First-principles data

formula; space group; measured; functional; remark; result
MnCm₂O₄; I4/mmm; -; r2SCAN+U; -; "largest atomic moment 6.39 μB; magnetisation 0.00 T; lead of parallel spins over the best other order -38 meV per magnetic atom"
FeNdSr₂O₅; Ima2; -; r2SCAN+U; 4f moments left out; "largest atomic moment 3.66 μB; magnetisation 0.00 T; lead of parallel spins over the best other order -8 meV per magnetic atom"
Fe₂YGdO₆; Pmc2₁; -; r2SCAN+U; the magnetic order is undecided; largest atomic moment 6.85 μB
Zr₃La₂Si₄; P2₁/c; -; r2SCAN; -; "largest atomic moment 0.14 μB; magnetisation 0.03 T; size of the spin polarisation at Fermi level 14 %; lead of parallel spins over the best other order 1 meV per magnetic atom"
CoHf₂H₅; I4cm; -; r2SCAN; -; "largest atomic moment 0.87 μB; magnetisation 0.20 T; size of the spin polarisation at Fermi level 15 %; lead of parallel spins over the best other order 7 meV per magnetic atom"
RbNaRu2O6; R3; -; r2SCAN; -; "largest atomic moment 1.37 μB; magnetisation 0.00 T"
europium(III) hydroxide (Eu(OH)₃); Pmn2₁; -; r2SCAN+rVV10; -; "largest atomic moment 5.95 μB; magnetisation 0.00 T; lead of parallel spins over the best other order -2 meV per magnetic atom"
Mn₃Si₂O₉H₄; P31m; -; PBE; -; "largest atomic moment 4.07 μB; magnetisation 0.30 T; lead of parallel spins over the best other order -66 meV per magnetic atom"
Mn₂La₂O₅N; C2; -; r2SCAN; -; "largest atomic moment 2.79 μB; magnetisation 0.00 T; size of the spin polarisation at Fermi level 0.0 %; lead of parallel spins over the best other order -46 meV per magnetic atom"
ScTi4S5; P-6m2; -; r2SCAN; the magnetic order is undecided; "largest atomic moment 0.37 μB; magnetisation 0.00 T; size of the spin polarisation at Fermi level 0.0 %; lead of parallel spins over the best other order 0.0 meV per magnetic atom"
Nb₃MnS₆; P6₃22; -; PBE; -; "largest atomic moment 3.78 μB; magnetisation 0.27 T; size of the spin polarisation at Fermi level 73 %; lead of parallel spins over the best other order 7 meV per magnetic atom"
Mn₂YNaO₆; Pmc2₁; -; r2SCAN; -; "largest atomic moment 2.33 μB; magnetisation 0.00 T; lead of parallel spins over the best other order -46 meV per magnetic atom"
manganic sulfate (Mn₂(SO₄)₃); C2; -; r2SCAN+U; the magnetic order is undecided; "largest atomic moment 3.34 μB; magnetisation 0.45 T; lead of parallel spins over the best other order 0.0 meV per magnetic atom"
VMnNa₂F₆; P2₁/c; -; PBE; -; "largest atomic moment 4.14 μB; magnetisation 0.18 T; lead of parallel spins over the best other order -29 meV per magnetic atom"
manganese(II) selenide (MnSe); P6₃mc; -; r2SCAN+rVV10; -; "largest atomic moment 4.24 μB; magnetisation 0.00 T; lead of parallel spins over the best other order -132.9 meV per magnetic atom"
LiCoCrF6; Cmmm; -; r2SCAN+U; -; "largest atomic moment 2.63 μB; magnetisation 0.00 T; lead of parallel spins over the best other order -7 meV per magnetic atom"
NaLaTiReO6; P21; -; HSE06; -; "largest atomic moment 1.35 μB; magnetisation 0.00 T; lead of parallel spins over the best other order -64 meV per magnetic atom"
CsCrS2; P-1; -; r2SCAN; -; "largest atomic moment 2.44 μB; magnetisation 0.00 T; lead of parallel spins over the best other order -90 meV per magnetic atom"
Ti3Co5B2; P4/mbm; -; r2SCAN; -; "largest atomic moment 0.97 μB; magnetisation 0.00 T; size of the spin polarisation at Fermi level 0.0 %; lead of parallel spins over the best other order -8 meV per magnetic atom"
CsOsO4; I41/a; -; r2SCAN; -; "largest atomic moment 0.30 μB; magnetisation 0.00 T; lead of parallel spins over the best other order -2 meV per magnetic atom"
CuK₄F₆; I4/mmm; -; r2SCAN; the magnetic order is undecided; "largest atomic moment 0.76 μB; magnetisation 0.06 T; size of the spin polarisation at Fermi level 100 %; lead of parallel spins over the best other order 0.0 meV per magnetic atom"
NpAsSe; P2₁/m; -; r2SCAN; -; "largest atomic moment 3.68 μB; magnetisation 0.00 T; size of the spin polarisation at Fermi level 0.0 %; lead of parallel spins over the best other order -11 meV per magnetic atom"
Co₃Na₄O₈; P1; -; r2SCAN; the magnetic order is undecided; "largest atomic moment 2.68 μB; magnetisation 0.00 T; lead of parallel spins over the best other order -407 meV per magnetic atom"
V₂Rb₂OS₂; I4/mmm; -; r2SCAN; -; "largest atomic moment 2.00 μB; magnetisation 0.00 T; lead of parallel spins over the best other order -302.3 meV per magnetic atom"
Rb2FeO3; Cmcm; -; r2SCAN+U; the magnetic order is undecided; "largest atomic moment 3.14 μB; magnetisation 0.39 T; lead of parallel spins over the best other order 0.0 meV per magnetic atom"
PtAuF6; Cmcm; -; r2SCAN; -; "largest atomic moment 0.52 μB; magnetisation 0.00 T; lead of parallel spins over the best other order -28 meV per magnetic atom"
Al₂FeLi₃O₆; C2/m; -; r2SCAN+U; the magnetic order is undecided; "largest atomic moment 3.99 μB; magnetisation 0.00 T; lead of parallel spins over the best other order 0.0 meV per magnetic atom"
VYLiO₄; P4/nmm; -; r2SCAN+U; -; "largest atomic moment 0.72 μB; magnetisation 0.00 T; lead of parallel spins over the best other order -35 meV per magnetic atom"
AlCuMn₂Ba₂P₄; P4̄m2; -; r2SCAN; -; "largest atomic moment 3.65 μB; magnetisation 0.00 T; lead of parallel spins over the best other order -523 meV per magnetic atom"
LuVO3; Pnma; ordered moment = 1.2 μB (single crystal, for V, single-crystal neutron diffraction and spherical neutron polarimetry); r2SCAN+rVV10; -; "largest atomic moment 1.50 μB; magnetisation 0.43 T; lead of parallel spins over the best other order 3.6 meV per magnetic atom"
OsCo₂Ta; P4/mmm; -; r2SCAN; -; "largest atomic moment 1.43 μB; magnetisation 0.00 T; size of the spin polarisation at Fermi level 0.0 %; lead of parallel spins over the best other order -93 meV per magnetic atom"
Al₂Eu₃F₁₂; P3̄; -; PBE; -; "largest atomic moment 6.80 μB; magnetisation 0.95 T; lead of parallel spins over the best other order 0.0 meV per magnetic atom"